AlPt₂Ni₂ in C2/m by DFT (PBEsol) → computed band gap 0.00 eV
CuCa₂O₃ in Immm, under uniaxial strain of -3% in the [100] direction, other dimensions fixed by MS2 → computed band gap 0.00 eV [expt.: unstrained CuCa2O3 (Immm): band gap 1.7 eV (electron spectroscopy)]
InSnRbF₆ in P1 by DFT (PBEsol) → computed band gap 3.75 eV
HfZr2Al in I4/mmm by r²SCAN+SOC → computed band gap 0.00 eV
TiSiC₂ in P4̄m2, pressure: 6 GPa by HSE06 hybrid DFT → computed band gap 1.53 eV
Pt6AuAs in Fm-3m by DFT (PBEsol) → computed band gap 0.00 eV
ordered PtSe₁.₅Te₀.₅ in P3m1, pressure: 0.5 GPa by HSE06+D3(BJ) → computed band gap 0.00 eV
ZnAg₂GeSe₂Te₂ in C2 by GW (G0W0 from r²SCAN) → computed band gap 0.32 eV